DFT results

crystal	symmetry	functional	remark	calculated band gap [eV]	expt.
holmium orthoferrite perovskite	-	DFT (r2SCAN)	4f levels left out	1.64	optical gap = 2.07 eV (taking the gap as direct, at room temperature, from a Tauc plot of absorbance, on a polycrystal)
rhombohedral MgNb₂O₆ (magnesium niobate)	R3	hybrid DFT (HSE06)	-	4.93	MgNb2O6 (Pbcn): optical gap = 4.2 eV (single crystal, 15 K, optical absorption edge)
monoclinic ScAg₂LuO₄	P2/m	DD-r2SCANH with spin-orbit coupling	-	4.04	-
monoclinic Ra₂P₂Se₆	P2₁/c	hybrid DFT (HSE06)	-	2.98	-
monoclinic YCa₂KO₄	Cm	r2SCAN+rVV10	-	4.13	-
c-sodium thioantimonate	-	GW (G0W0@r2SCAN)	-	3.83	-
tetragonal AlAuSe₂	I-42d	hybrid DFT (HSE06)	-	1.16	-
monoclinic AlLi₅S₄	P2₁/m	hybrid DFT (HSE06)	-	4.67	-
P4O7S	Pmc21	r2SCAN+rVV10	-	4.22	-
rhombohedral Mg₂CaTeO₆	R3	hybrid DFT (HSE06)	-	4.97	-
příbramite (CuSbSe2)	Pnma	hybrid DFT (HSE06)	-	1.21	band gap = 1.09 eV (approximate value)
tetragonal TaTe₄ (tantalum tetratelluride)	P4/mcc	DFT (r2SCAN)	-	0.00	band gap = 0 eV (metallic, no gap)